Computed values

| Compound | Space group | System | Functional | Remark | Result | experimental value |
|---|---|---|---|---|---|---|
| antifluorite Na2S | Fm-3m | - | rev-vdW-DF2 | - | elastic stiffness coefficient c33 55.0 GPa; elastic stiffness coefficient c44 18.0 GPa; elastic stiffness coefficient c66 18.0 GPa | C44 21.3 GPa (antifluorite) |
| orthorhombic In4Se3 | Pnnm | - | HSEsol | - | E_f -0.51 eV/atom | - |
| orthorhombic TbMnO3 | - | - | vdW-DF-cx | - | atomic volume 11.2 A^3/atom | volume 11.49 Å³/atom (diffraction) |
| cubanite (CuFe2S3) | - | - | revPBE+D3 | D3 may have made this false; it relaxed far from the starting structure | atomic volume 15.6 A^3/atom | volume 18.59 Å³/atom (diffraction) |
| monoclinic ZnWO4 | - | structure from r2SCAN relaxation | PBEsol with its own U and V | - | calculated band gap Eg 3.37 eV | - |
| ThSi2-type BaGe2 | - | - | vdW-DF3-opt2 | - | E_f -0.58 eV/atom | - |
| matlockite-type BiOI | - | - | DFT (PBE) | the highest of several in any direction | zone-center LO phonon frequency 464 cm^-1 | - |
| tetragonal ThOS | P4/nmm | - | HSE06+D3 | - | E_f -3.34 eV/atom | - |
| tetragonal Bi2O2Se | I4/mmm | - | BLYP | - | atomic volume 20.3 A^3/atom | volume 18.49 Å³/atom (diffraction) |
| cubic Pt | Fm-3m | - | revPBE+D3 | - | elastic stiffness coefficient c33 361 GPa; elastic stiffness coefficient c44 82.7 GPa; elastic stiffness coefficient c66 82.7 GPa | C44 76.5 GPa (single crystal, 300 K) |
| monoclinic Na2Ti3O7 | P21/m | - | HSE06 hybrid DFT | - | calculated lowest direct bandgap 4.91 eV | optical gap 3.7 eV (pristine, undoped, UV-vis diffuse reflectance) |
| chalcopyrite CdSiAs2 | - | structure from r2SCAN relaxation | CAM-B3LYP | - | calculated lowest direct bandgap 3.71 eV | band gap 1.52 eV (chalcopyrite, 300 K, direct, undoped) |
| thenardite (Na2SO4) | Fddd | - | HSE06+D3 | of the electrons alone, at long wavelengths | refractive index 1.47; birefringence 0.0147 | refractive index 1.484 (orthorhombic), size of the birefringence 0.013 (thenardite) |
| triclinic Rb2In2(Te4O10)(TeO3)2 | P-1 | - | HSE06, corrected for spin-orbit coupling | - | E_f -1.24 eV/atom | - |
| C14 YOs2 | P63/mmc | - | vdW-DF-cx | - | cell length a 5.270 Å; unit-cell edge length c 8.799 Å | a = 5.307, c = 8.79 Å (hexagonal Laves C14, MgZn2-type, 300 K, powder XRD) |
| Bi4Ge3O12 | I-43d | - | r2SCANh | - | εs 14.7 | static permittivity 16 (cubic, single crystal, unclamped) |